crystal, space group, system, method, remark, result, measured
full-Heusler TiNi2Sn, -, 2 GPa, PET-OMAD-S (machine-learned potential), -, volume per atom 14 Å^3/atom, TiNi2Sn (Fm-3m) at ambient pressure: volume = 14.11 Å³/atom (diffraction)
rock-salt scandium monosulphide, "Fm-3m, No. 225", -, vdW-DF-cx, -, density of electronic states g(E) within roughly 0.4 eV on either side of the Fermi level 0.505 states/eV per atom, -
ordered Cd0.75Hg0.25Te, "P-43m, No. 215", -, PBEsol, -, Hill shear modulus 13.86 GPa; Young's modulus (Voigt–Reuss–Hill average) 37.42 GPa; highest Gamma-point phonon wavenumber of the calculated cell 147.6 cm⁻¹; excess enthalpy over a mechanical mixture of F-43m CdTe and F-43m HgTe 3.370 meV atom⁻¹; isotropic Poisson ratio (VRH) 0.350; longitudinal acoustic velocity (polycrystalline average) 3.076 km/s, -
Al3P2As, P3m1, -, PBEsol, without LO-TO splitting, highest phonon wavenumber at q = 0 (without LO–TO splitting) 434 cm⁻¹, -
Ti2TaWN2, "P4mm, No. 99", -, PET-OMat-S (machine-learned potential), -, ΔH_f -0.6 eV per atom, -
AlB2N2P, "P3m1, No. 156", +0.75% biaxial strain parallel to (0001), PET-OMat-S (machine-learned potential), -, volume per atom 10 Å^3/atom, -
antifluorite dipotassium sulfide, -, uniaxial strain ε = +2% along [111], PBEsol, -, volume per atom 33 Å^3/atom, unstrained K2S (Fm-3m): volume = 33.65 Å³/atom (diffraction)
ordered Mg0.5Zn0.5O, "P-6m2, No. 187", -2% biaxial strain parallel to (0001), GLLB-SC, -, calculated bandgap 3.3 eV, "Mg0.5Zn0.5O (alloy, P63mc): band gap = 4.5 eV (film)"
yttrium hexaboride, "Pm-3m, No. 221", +4.5% biaxial strain parallel to (001), PBEsol, -, density of electronic states g(E) within roughly 0.2 eV on either side of the Fermi level 0.133 states/eV per atom; elastic strain energy 54.57 meV atom⁻¹; average in-plane stress (σ_xx + σ_yy)/2 (tensile > 0) 18.33 GPa, -
SnPb2S2Se, "I4/mmm, No. 139", -, PBEsol, -, bulk modulus B_0 58 GPa, -
B3 aluminium antimonide, -, -3% biaxial strain parallel to (110), PBEsol, -, longitudinal acoustic velocity (polycrystalline average) 4.805 km/s; transverse elastic wave velocity in the polycrystal 2.571 km/s; θ_D^el 281.4 K, "unstrained AlSb (F-43m): longitudinal speed of sound = 4.85 km/s (298 K), transverse speed of sound = 2.84 km/s; unstrained AlSb (sphalerite, F-43m): Debye temperature = 295 K (300 K)"
Ta2VMoC2, "P3m1, No. 156", -, optB88-vdW, -, density of electronic states g(E) within roughly 0.2 eV on either side of the Fermi level 0.420 states/eV per atom, -
calcium difluoride, "Fm-3m, No. 225", -3% biaxial strain parallel to (001), LDA, -, calculated min. direct gap 7.363 eV, unstrained CaF2 (Fm-3m): smallest direct gap = 12.1 eV (far-UV reflectance)
ordered CdS0.5Se0.5, "P-4m2, No. 115", -, PBEsol, -, volume per atom 26 Å^3/atom, -
rock-salt barium monotelluride, -, -, LDA, -, volume per atom 41 Å^3/atom, volume = 42.62 Å³/atom (diffraction)
VZrC2, "P-6m2, No. 187", -, r2SCAN, -, ρ_0λ averaged over transport directions 18.02 10⁻¹⁶ Ω m²; ab-plane ρ × λ 29.66 10⁻¹⁶ Ω m²; ρλ along the c-axis 10.10 10⁻¹⁶ Ω m²; isotropic Poisson ratio (VRH) 0.335, -